DFT results

According to DFT-PBEsol, Ag2Cu3In (space group Cm) has a computed energy band gap of 0.00 eV.
According to DFT-HSE06, a (110) surface slab of MnFe3PtPd (about 8 Å thick (on the ordered crystal's own axes), with Ni for the outermost Mn) has a computed energy band gap of 0.00 eV.
At the DFT-HSE06 level, BaSi2 (10-11) (space group P6/mmm, #191) (8.7 Å film) shows a computed energy band gap of 0.00 eV. As measured, bulk BaSi2 (Pnma) has a band gap of 1.3 eV.
At the DFT-HSE06 level, Sc4GaGeC2 (11-20) (space group P-6m2, #187) (8.2 Å film) shows a computed energy band gap of 0.00 eV.
At the PBEsol+DMFT level, SrPdP (space group I41md) shows a computed energy band gap of 0.00 eV.
At the DFT-HSE06 level, the (010) surface of CaYRhGa (space group Amm2) (8.1 Å film) shows a computed energy band gap of 0.00 eV.
At the HISS level, a (110) surface slab of Sr2V2O7 (about 12 Å thick (on the ordered crystal's own axes)) shows a computed energy band gap of 5.74 eV.
According to DFT-PBEsol, CoNiCuAl2 (space group P3m1, #156) has a computed energy band gap of 0.00 eV.
At the DFT-HSE06 level, BaTiAsPO8 (space group P3, #143) shows a computed energy band gap of 4.55 eV.
According to rev-vdW-DF2, ordered W0.5Mo0.5GeSi (space group P4/mmm, #123) has a computed energy band gap of 0.00 eV.
At the DFT-HSE06 level, the (010) surface of MgLa2PtO6 (space group P21/c) (8.5 Å film) shows a computed energy band gap of 1.94 eV.
At the r²SCAN+rVV10 level, ZrSnS4 (space group Pmn21, #31) shows a computed energy band gap of 0.41 eV.
At the DFT-HSE06 level, TaWMo2 (space group P4/mmm) shows a computed energy band gap of 0.00 eV.
At the HISS+SOC level, a (100) surface slab of LaPtAuSi2 (about 11 Å thick (on the ordered crystal's own axes)) shows a computed energy band gap of 0.00 eV.
According to DFT-HSE06, HgZn2Se3 (010) (space group Cc, #9) (12.3 Å film) has a computed energy band gap of 1.93 eV.
At the mTASK level, the (001) surface of FeAlGe (space group P4/nmm) (16.4 Å film) shows a computed energy band gap of 0.00 eV.
According to DFT (LDA), Cs5CuSb2 (11-20) (space group R-3m, #166) (9.5 Å film) (remark: doubtful: the gap is so narrow that the bands may be crossed or inverted) has a computed energy band gap of 0.11 eV.
At the r²SCAN+rVV10 level, zinc blende CdSe (110) (10.8 Å film) shows a computed energy band gap of 1.60 eV. In the lab, bulk CdSe (zincblende, F-43m) shows a band gap of 1.7 eV (300 K).
At the rVV10 level, a sheet of HfMoSn2Se8 (space group C2/m) (1 layer) (remark: not the ground state) shows a computed energy band gap of 0.00 eV.
At the DFT (LDA) level, Pb4O2SBr2 (space group C2/m, #12) shows a computed energy band gap of 1.55 eV.
At the HSE06@PBE level, the (10-10) surface of Ga6SbAs5 (space group P31m) (12.1 Å film) shows a computed energy band gap of 1.58 eV.
According to sX-LDA, a two-dimensional structure of ordered GeS0.25Se0.75 (space group P21/m, #11) (3 layers) has a computed energy band gap of 1.46 eV. Measurements on GeS0.25Se0.75 (alloy, Pnma) find a band gap of 1.27 eV (nanostructure, diffuse reflectance).
At the DFT-HSE06 level, SrGeV2O8 (100) (space group C2/m, #12) (12.6 Å film) shows a computed energy band gap of 2.45 eV.
At the PBEsol+D3(BJ) level, ordered KAlSe0.5S0.5Te (space group C2, #5) (remark: doubtful: it relaxed to a cell whose proportions differ from the given one's by over 8%) shows a computed energy band gap of 2.57 eV.
At the r²SCAN+rVV10 level, Hf2Ni4ZnGa (11-20) (space group P-3m1, #164) (10.1 Å film) shows a computed energy band gap of 0.00 eV.
According to DFT-PBEsol, AgAu3Sn4Sb4 (space group P-43m, #215) has a computed energy band gap of 0.00 eV.
According to HISS, AlBAs2 (11-20) (space group R3m, #160) (9.2 Å film) has a computed energy band gap of 1.40 eV.
According to HSE06+D3, a two-dimensional structure of ZrPt2S6 (space group C2/m, #12) (2 layers) (remark: doubtful: the cells may differ in a second way, such as a distortion that only some of them made, so their differences needn't come from the stated change) has a computed energy band gap of 2.05 eV.
At the HISS level, a (001) surface slab of BaCaSn (about 10 Å thick, with Mg for the outermost Ba) shows a computed energy band gap of 0.52 eV.
At the DFT (LDA) level, MgIrP (010) (space group P21/c, #14) (7.7 Å film) shows a computed energy band gap of 0.00 eV.
According to r²SCAN+rVV10, cabriite (Pd2CuSn) has a computed energy band gap of 0.00 eV.
At the revTPSS level, Re4CrSi3 (space group I4/mcm, #140) shows a computed energy band gap of 0.00 eV.